Simulation summary

r2SCAN predicts that BiScO3 in R3c has an atomic volume of 13.8 Å3/atom. Experimentally, BiScO3 (C2) has a volume of 13.73 Å³/atom (diffraction).

vdW-DF3-opt2 gives MoZnS4 in I-4 an atomic volume of 23.2 Å3/atom.

r2SCAN+rVV10 gives LiTaO2 in P63/mmc an atomic volume of 9.6 Å3/atom.

r2SCAN gives Zr16Pb15PoO48 in Cm an atomic volume of 14.4 Å3/atom.

r2SCAN gives KWO3 in P63/mmc an atomic volume of 13.5 Å3/atom.

r2SCAN+rVV10 gives magnesium cyanamide in R-3m an atomic volume of 10.7 Å3/atom.

r2SCAN gives Ni2Th7O12 in I4/mmm an atomic volume of 15.5 Å3/atom.

r2SCAN predicts that Au17Li15 in Fm-3m has an atomic volume of 15.1 Å3/atom.